First-principles data

## PtCrSe4 (space group P-3m1, no. 164)
GGA-PBEsol results
net magnetic moment μ: 0.40 Bohr magnetons per atom

## GaP, biaxially strained by -3% in the (001) plane, cell otherwise fixed
PET-OMat-S (machine-learned potential) results
elastic strain energy: 21.94 meV atom⁻¹
mean in-plane stress σ_∥ (positive = tensile): -5.991 GPa

## AgCu5Sn2 (space group Amm2)
LAK results
remark: doubtful: it includes the strain energy of another functional's geometry
ΔH_f: 0.12 eV/atom

## SnGeS3Se (space group P1)
HSE06@PBE results
calculated VBM–CBM gap: 2.88 eV

## MnCdCl4, 2D sheet, uniaxially strained in-plane by +2%, normal to a shortest lattice vector
PBE+U results
remark: doubtful
hole effective mass (harmonic mean over directions): 1.114 m_0

## GeWO5 (space group Amm2)
r²SCAN results
remark: doubtful: it includes the strain energy of another functional's geometry
ΔH_f: -1.84 eV/atom

## Sb2Te3 (space group R-3m, no. 166), biaxially strained by -4.5% in the (0001) plane, cell otherwise fixed
revPBE+D3(BJ) results
calculated VBM–CBM gap: 0.00 eV
experiment: unstrained Sb2Te3 (R-3m): band gap = 0.28 eV

## PdPtFe2 (space group P4/mmm, no. 123)
GGA-PBE results
volume per atom: 14.0 Å³ per atom

## Ti2HfCN2 (space group Imm2), -0.5% uniaxial strain along [100]
GGA-PBE results
density of electronic states g(E) within roughly 0.2 eV on either side of the Fermi level: 0.361 states/eV per atom

## C15 Ir2Sc, under biaxial strain of +0.8% in the (110) plane
MACE-MPA-0 (machine-learned potential) results
elastic strain energy: 2.162 meV atom⁻¹
mean in-plane stress σ_∥ (positive = tensile): 2.540 GPa

## TiS2 (space group P-3m1, no. 164), under biaxial strain of +3% in the (0001) plane
GFN1-xTB (tight binding) results
remark: doubtful: it relaxed to a cell whose proportions differ from the given one's by over 8%
softest optical mode frequency at q = 0 (negative if unstable): 206.2 1/cm

## Cr2As (space group P4/nmm), +1% biaxial strain in the (001) plane
LDA results
strain along the (001) plane normal: -0.659 %

## NbSi4C3Ge2 (space group P3m1, no. 156)
GFN1-xTB (tight binding) results
softest optical mode frequency at q = 0 (negative if unstable): -34.69 1/cm

## CuCo2 (space group P4/mmm, no. 123)
RPBE results
density of electronic states g(E) within roughly 0.2 eV on either side of the Fermi level: 1.487 states/eV per atom
Fermi velocity averaged over the Fermi surface: 2.335 10⁵ m/s
spin polarisation near the Fermi level: -79.09 %
largest local spin magnetic moment μ_spin: 1.830 Bohr magnetons

## CsCl-type AuCs (space group Pm-3m, no. 221), at a pressure of 1 GPa
GGA-PBEsol results
calculated min. direct gap: 1.133 eV

## VMoTa2C4 (space group C2/m, no. 12)
r²SCAN results
density of electronic states g(E) within roughly 0.2 eV on either side of the Fermi level: 0.358 states/eV per atom

## YS (space group Fm-3m), on the lattice of ScS
GGA-PBE results
bulk modulus K: 186 GPa
experiment: unstrained YS (Fm-3m): bulk modulus = 96.95 GPa

## Sn2Cu3Co3 (space group Pmm2, no. 25)
GGA-PBE results
remark: doubtful: it includes the strain energy of another functional's geometry
ΔH_f: 0.11 eV/atom

## NbNaO3 (space group R3m, no. 160), biaxially strained by +1.5% in the (0001) plane, cell otherwise fixed
GW (G0W0@PBE) results
calculated min. direct gap: 5.077 eV
experiment: unstrained NbNaO3 (Pbcm): smallest direct gap = 4.45 eV (295 K, spectroscopic ellipsometry)

## BiAlCa4 (space group P4mm, no. 99)
r²SCAN results
cell length a: 4.838 Å
lattice parameter c: 8.501 Å
calculated density: 3.307 g/cm^3
average distance from each atom to its closest neighbor: 3.221 Å

## ordered HfS0.5Se1.5 (space group P3m1, no. 156), under biaxial strain of -0.5% in the (0001) plane
GW (G0W0@PBE) results
calculated min. direct gap: 2.041 eV
experiment: unstrained HfS0.5Se1.5 (alloy, P-3m1): band gap = 1.35 eV (300 K, optical absorption edge)

## Cu2V6CO (space group P4/mmm, no. 123)
MACE-MPA-0 (machine-learned potential) results
elastic stiffness coefficient c44: 40.80 GPa
Poisson's ratio ν_H in the Hill approximation: 0.302
polycrystalline longitudinal sound velocity: 5.645 km s⁻¹
transverse acoustic velocity v_T in polycrystalline form: 3.008 km s⁻¹
Debye temperature (elastic): 424.0 K

## Li2SbNbO6 (space group R-3), -0.75% uniaxial strain along [0001]
LDA results
calculated min. direct gap: 3.285 eV

## CuSnPF (space group P4/mmm, no. 123)
GGA-PBE results
softest optical mode frequency at q = 0 (negative if unstable): -43.98 1/cm